* ZnGa2S4(101) slab in I-42m, 4.7 Å film: HSE06@PBE theoretical band gap 3.34 eV
* SrCdF4(11-20) slab in R-3m, 7.9 Å film: LDA E_vac − E_VBM 6.77 eV
* TiMoAl10 in P312, neutral Al vacancy defect (Vac_Al) (site 3 of 5), 36-atom cell: LDA (remark: doubtful) electronic DOS in a window of about ±0.4 eV centered on the Fermi energy 0.592 states/eV per atom
* α-cristobalite-like CO2(100) slab, 8.2 Å film: HSE06@PBE theoretical band gap 7.26 eV
* SnPtS4 in C2/m, As substituting for S (next to 2 Pt and 1 Sn), 1 in 24: mBJ net spin magnetic moment per cell 1 Bohr magnetons, maximum spin magnetic moment on a single atom 0.284 Bohr magnetons
* Na2ThF6 in P-62m, (10-10) surface, 15.6 Å film: r2SCAN E_vac − E_VBM 8.26 eV
* orthorhombic GeS in Pnma, nanosheet, 4 layers: LDA E_vac − E_CBM 3.89 eV; vs experiment: GeS (Pnma): electron affinity = 4.11 eV (photoemission ionisation energy minus band gap)
* Th2Cu in I4/mcm: PBEsol electronic DOS in a window of about ±0.4 eV centered on the Fermi energy 1.130 states/eV per atom
* Mg6S4TeSe in P3: PBEsol (remark: doubtful) hole effective mass (harmonic mean over directions) 0.702 m_e
* In2Ga3P5(100) slab in Imm2, 6.0 Å film: WC E_vac − E_CBM 4.70 eV
* Al4SbAs3 in P-43m: r²SCAN+D3(BJ) Vickers hardness HV from an empirical formula 6.273 GPa, polycrystalline P-wave velocity 5.709 km s⁻¹, shear sound speed (polycrystalline) 3.258 km s⁻¹, Debye temperature from elastic constants 373.2 K
* YNi5 in P6/mmm: PBE electronic DOS in a window of about ±0.4 eV centered on the Fermi energy 1.103 states/eV per atom, spin polarisation near the Fermi level -38.25 %, maximum spin magnetic moment on a single atom 0.374 Bohr magnetons
* SnSTe in P3m1, nanosheet, 2 layers: PBE+D3(BJ) mean nearest-neighbour (NN) spacing 2.736 angstrom, out-of-plane distance between the outermost atoms 9.556 angstrom, average interlayer spacing 6.391 angstrom
* AlNO4(100) slab in I-4, 9.2 Å film: PBEsol E_vac − E_VBM 7.35 eV
* KO3Cl, (010) thin film, about 11 Å thick, with S for the outermost O: HSE06 E_vac − E_CBM 2.35 eV
* Fe2Ni3 in R-3m: MACE-MPA-0 (machine-learned potential) frequency of the lowest Γ-point optical mode (negative values denote imaginary frequencies) 74.98 cm^-1